Computed values

We ran r2SCAN+U on MnCaNaO<sub>4</sub> (Pnma) and found that its bulk modulus is 69 GPa.
When Pd<sub>5</sub>Co<sub>3</sub> (P4/mmm) is calculated with DFT-r2SCAN, the bulk modulus is 186 GPa.
We ran DFT-r2SCAN on Ni<sub>5</sub>Co<sub>3</sub> (P2/m) and found that its bulk modulus is 220 GPa.
We ran DFT-r2SCAN on Ta<sub>2</sub>Y<sub>5</sub>O<sub>12</sub> (C2/m) and found that its bulk modulus is 165 GPa.
When Ni<sub>4</sub>Y<sub>3</sub>Ge<sub>4</sub> (Immm) is calculated with DFT-r2SCAN, the bulk modulus is 118 GPa.
We ran DFT-r2SCAN on InAu<sub>3</sub>Rb<sub>3</sub> (C2/m) and found that its bulk modulus is 22 GPa.
When W<sub>2</sub>CuLi<sub>2</sub>O<sub>8</sub> (P-1) is calculated with r2SCAN+U, the bulk modulus is 93 GPa.
When Ba3YO4 (C2/m) is calculated with DFT-r2SCAN, the bulk modulus is 84 GPa.
We ran r2SCAN+rVV10 on Ag<sub>2</sub>Y (I4/mmm) and found that its bulk modulus is 87 GPa.
We ran DFT-r2SCAN on V<sub>15</sub>NbSi<sub>8</sub>O<sub>56</sub> (R3) and found that its bulk modulus is 66 GPa.
When HfMnBr<sub>6</sub> (R3) is calculated with r2SCAN+rVV10, the bulk modulus is 16 GPa.
We ran r2SCAN+U on CrCa<sub>2</sub>SbO<sub>6</sub> (P2<sub>1</sub>/c) and found that its bulk modulus is 176 GPa.
When Lu3TaO7 (C2221) is calculated with DFT-r2SCAN, the bulk modulus is 160 GPa.
When CdOs<sub>2</sub>ZrSc<sub>2</sub> (P4/mmm) is calculated with DFT-r2SCAN, the bulk modulus is 121 GPa.
When ZnTe (F-43m) is calculated with r2SCAN+rVV10, the bulk modulus is 52 GPa. Measurements on it find a bulk modulus of 51 GPa (zincblende).
When Sc4P3Te (P63/mmc) is calculated with DFT-r2SCAN, the bulk modulus is 93 GPa.
When delta-GaSe (P63mc) is calculated with r2SCAN+D4, the bulk modulus is 31 GPa. When GaSe (P-6m2) is measured, the bulk modulus is 35.5 GPa (synchrotron X-ray diffraction in a diamond anvil cell).
When Zr3NbN4 (Pm-3m) is calculated with DFT-r2SCAN, the bulk modulus is 276 GPa.
When Sc<sub>2</sub>GeTe<sub>4</sub> (Imma) is calculated with r2SCAN+rVV10, the bulk modulus is 46 GPa.
When calcium magnesium nitride (P-3m1) is calculated with r2SCAN+rVV10, the bulk modulus is 113 GPa.
When Ti<sub>5</sub>Se (C2/m) is calculated with DFT-r2SCAN, the bulk modulus is 107 GPa.
When NiScBN (P4/nmm) is calculated with DFT-r2SCAN, the bulk modulus is 213 GPa.
We ran DFT-r2SCAN on WTi<sub>4</sub>C<sub>5</sub> (I4/m) and found that its bulk modulus is 292 GPa.
When GeSeS (P2<sub>1</sub>/c) is calculated with r2SCAN+rVV10, the bulk modulus is 18 GPa.